DFT results

DD-RSH-CAM predicts that the point defect Se_V in scheelite-type ScVO4 (space group I41/a) (sublattice concentration 1/8) (remark: doubtful) has a theoretical widest gap near the Fermi level of 3.845 eV. In the lab, undoped ScVO4 (I41/amd) shows an optical gap of 3.49 eV (77 K, lowest band of the luminescence excitation spectrum).

DD-r²SCANH gives a neutral K interstitial in K2Na3AuO4 (space group C2/m) (30-atom cell) (remark: doubtful) a theoretical widest gap near the Fermi level of 2.790 eV.